| formula | symmetry | system | observed | theory | E_vac − E_F [eV] |
|---|---|---|---|---|---|
| NaCl-type mercuric selenide(100) slab | - | terminated by HgSe over HgSe | - | r2SCAN | 5.2 |
| tetragonal Pr5B2C5(001) slab | P4/ncc, #130 | terminated by Pr4C over 4 C | - | r2SCAN | 2.7 |
| monoclinic Cu3AsSeS3(001) slab | Cm, #8 | terminated by SeS over 2 Cu | - | r2SCAN | 5.7 |
| rhombohedral Ti3Ni4(14-50) slab | R-3, #148 | terminated by TiNi over TiNi2 | - | r2SCAN | 4.3 |
| hexagonal DyIrIn(10-10) slab | P-62m, #189 | terminated by Dy over Ir | - | r2SCAN | 3.3 |
| hexagonal GdPdSb(10-12) slab | P6_3mc, #186 | terminated by half a layer of Pd over Sb | - | r2SCAN | 3.4 |
| tetragonal Ca122(103) slab | I4/mmm, #139 | terminated by Fe over As | CaFe2As2 (122-type iron arsenide, I4/mmm): work function = 2.7 eV ((001) face, photoemission spectroscopy) | r2SCAN | 4.0 |
| tetragonal Th2Pd2In(100) slab | P4/mbm, #127 | terminated by In over Pd | - | r2SCAN | 4.1 |
| TiMoCu | P4/nmm | (001) surface, ending in Cu over Cu | - | r2SCAN | 3.7 |
| orthorhombic Fe14CoGe(110) slab | Cmmm, #65 | terminated by 2 Fe (out of Fe3Ge) over 4 Fe | - | r2SCAN | 4.3 |
| tetragonal Pt4Zn3Al(101) slab | I4/mmm, #139 | terminated by half a layer of Pt over Zn, Pt and Al | - | r2SCAN | 4.8 |
| orthorhombic Y2B3C2(110) slab | Cmmm, #65 | terminated by Y over B | - | r2SCAN | 2.6 |
| ScGeO | P4/nmm | (001) surface, ending in 2 Ge over Sc | - | r2SCAN | 5.0 |
| orthorhombic YCo2Si(001) slab | Cmcm, #63 | terminated by YCo2Si over YCo2Si | - | r2SCAN | 3.8 |
| rhombohedral VB3(0001) slab | R-3m, #166 | terminated by B over B and V | - | r2SCAN | 5.5 |
| Co5Ga | C2/m | (001) surface, ending in 3 Co over Co2Ga | - | r2SCAN | 5.1 |